{"compound": "ordered CdSe0.2Te0.8", "space_group": "R-3m", "method": "SevenNet-0 (machine-learned potential)", "softest optical mode frequency at q = 0 (negative if unstable) [cm⁻¹]": -34.23}
{"compound": "AlAuCa", "space_group": "P-62m", "system": "lattice parameters set to CaCuAl values", "method": "GGA-PBEsol", "electrical resistivity at 300 K [μΩ cm]": 18.5}
{"compound": "bixbyite In2O3", "system": "(111) biaxial strain, ε = -1.5%", "method": "GGA-PBEsol", "remark": "without LO-TO splitting", "ω_max(Γ) [cm⁻¹]": 617, "experiment": "unstrained In2O3 (cubic bixbyite, Ia-3): highest zone-centre phonon 636.2 cm⁻¹ (single crystal, 10 K, Raman spectroscopy)"}
{"compound": "2H-CuAlO2", "space_group": "P63/mmc", "method": "r²SCAN", "calculated E_g^dir [eV]": 2.853}
{"compound": "Zr3Te", "space_group": "Pm-3m", "method": "r²SCAN", "volume per atom [Å3/atom]": 21.9}
{"compound": "Be2GePbP4", "space_group": "I-4", "method": "r²SCAN", "enthalpy of formation [eV per atom]": -0.20}
{"compound": "KCuGaBO4", "space_group": "I-4", "method": "MACE-MPA-0 (machine-learned potential)", "remark": "without LO-TO splitting", "ω_max(Γ) [cm⁻¹]": 826}
{"compound": "CdSr2Si", "space_group": "Amm2", "method": "HSE", "enthalpy of formation [eV per atom]": -0.31}
{"compound": "ZrSnO4", "space_group": "P-421m", "system": "2 + 2 superlattice", "method": "GGA-PBEsol", "volume per atom [Å3/atom]": 12.5}
{"compound": "Ni2ScSi2", "space_group": "I4/mmm", "method": "SevenNet-l3i5 (machine-learned potential)", "remark": "without LO-TO splitting", "ω_max(Γ) [cm⁻¹]": 466}
{"compound": "ordered Ge0.5Si0.5C", "space_group": "P-6m2", "system": "+1.5% axial strain in the [1-100] direction", "method": "revPBE0", "calculated VBM–CBM gap [eV]": 2.89}
{"compound": "SnMoTa3P3", "space_group": "Amm2", "method": "WC", "remark": "doubtful: it includes the strain energy of another functional's geometry", "enthalpy of formation [eV per atom]": -0.56}